Computed values

We ran PBEsol on orthorhombic bismuth tungsten oxide (Bi2WO6) [Cmce] and found that its volume per atom is 13.4 A^3/atom. When Bi2WO6 (Pca21) is measured, the volume is 13.53 Å³/atom (296 K, diffraction).
We ran MACE-MPA-0 (machine-learned potential) on tetragonal SnZr2NbO8 [P-4m2] and found that its volume per atom is 11.7 A^3/atom.